Calculations on Se_Mg in NiAs-type magnesium telluride (sublattice concentration 1/24) with r²SCANh yield a calculated maximum bandgap in the neighbourhood of the Fermi energy of 1.300 eV and a calculated HOMO-LUMO energy gap ΔE_HL of 1.300 eV. In the lab, undoped MgTe (F-43m) shows a band gap of 3.67 eV (2 K).